Compound & Space group & System & Method & Remark & Result & experiment \\
\hline
C48H20I4 & P-1 & - & DD-RSH-CAM & - & calculated band-gap energy 3.39 eV & - \\
rhombohedral AsAt$_3$ & R-3 & - & DFT-LDA & doubtful & average electron effective mass 0.26 m_0 & - \\
monoclinic NbHf$_2$Se$_6$ & C2/m & - & vdW-DF & - & calculated band-gap energy 0.00 eV & - \\
orthorhombic Au$_5$Ag$_5$Pt$_2$ & Pmmm & +2% uniaxial strain along [010] & r²SCAN & - & electronic DOS in a window of about ±0.4 eV centered on the Fermi energy 0.339 states/eV per atom; strain energy 1.413 meV per atom; stress along the uniaxial loading direction (positive for tension) 1.515 GPa & - \\
tetragonal GeSiC & I-4m2 & +1.5% biaxial strain in the (001) plane & MACE-MPA-0 (machine-learned potential) & doubtful: it relaxed to a cell whose proportions differ from the given one's by over 8% & atomic volume 14.3 Å³ per atom & - \\
Cd5SeTe4 & I-4m2 & - & TPSS & - & calculated minimum vertical band gap 0.780 eV & Cd5SeTe4 (alloy, F-43m): band gap = 1.43 eV (photoluminescence) \\
monoclinic Lu$_5$InN$_6$ & C2/m & - & HSE & doubtful: it includes the strain energy of another functional's geometry & formation energy -1.52 eV per atom & - \\
orthorhombic AuEu & Cmcm & - & PET-OMat-S (machine-learned potential) & - & atomic volume 27.9 Å³ per atom & - \\
rhombohedral Pb$_4$Mg$_3$S$_3$Se$_4$ & R3m & +1.12% shear strain between [11-20] and [0001] & r²SCAN & - & calculated band-gap energy 0.57 eV & - \\
Mg4Pd3Cd & R-3m & on the lattice of Mg4Pd3Zn & DFT-LDA & - & electronic DOS in a window of about ±0.2 eV centered on the Fermi energy 0.352 states/eV per atom & - \\
orthorhombic Mn$_2$CuSrF$_8$ & Cmmm & - & HSE & doubtful & total magnetic moment per atom 0.75 μ_B/atom & - \\
orthorhombic TlK$_2$Br$_3$ & Immm & - & HSE & - & calculated band-gap energy 4.45 eV & - \\
AgAuAl2S4 & P2221 & on the lattice of AgAuGa2S4 & r²SCAN & - & average electron effective mass 0.22 m_0 & - \\
Cu2HgSnS2Te2 & Fmm2 & - & MACE-MPA-0 (machine-learned potential) & - & formation energy -0.21 eV per atom & - \\
orthorhombic In$_5$N$_2$As$_3$ & Imm2 & - & r²SCAN & - & formation energy -0.14 eV per atom & - \\
tetragonal GaCo$_2$Nb$_2$P & I-42d & - & GGA-PBEsol & - & average electron effective mass 0.85 m_0 & - \\
Cs2Li4ReO6 & P-3m1 & - & GGA-PBEsol & - & Debye temperature from elastic wave velocities 347.5 K & - \\
monoclinic SnPbSr$_4$S$_6$ & C2/m & - & WC & - & hole effective mass (harmonic mean over directions) 0.434 m_0 & - \\
Sr2HfSe4 & P21/m & - & r²SCAN & - & average electron effective mass 0.63 m_0 & - \\
orthorhombic CoMo$_5$Ti$_2$ & Pmmm & - & PET-OMat-S (machine-learned potential) & without LO-TO splitting & highest Γ-point phonon frequency 295 cm⁻¹ & - \\
monoclinic ordered AlAs$_{0.25}$Sb$_{0.75}$ & Cm & on the lattice of Al4PSb3 & r²SCAN & - & calculated band-gap energy 0.87 eV & - \\
orthorhombic PdIr$_3$Mn & Imm2 & - & PBEsol+DMFT & not the ground state & largest long-lived d-shell local moment in the paramagnetic state 2.463 μ_B; maximum equal-time d-shell moment 2.972 μ_B & - \\
Ti4WC4N & R-3m & - & SevenNet-0 (machine-learned potential) & - & G$_{VRH}$ 115.8 GPa; Young's modulus (Voigt–Reuss–Hill average) 306.9 GPa; C$_{11}$ 444.8 GPa; C$_{12}$ 212.6 GPa; C$_{13}$ 225.8 GPa; C$_{33}$ 419.5 GPa & - \\
tetragonal TaBiPb$_2$O$_6$ & P4/mmm & - & r²SCAN & - & electronic DOS in a window of about ±0.2 eV centered on the Fermi energy 0.160 states/eV per atom & - \\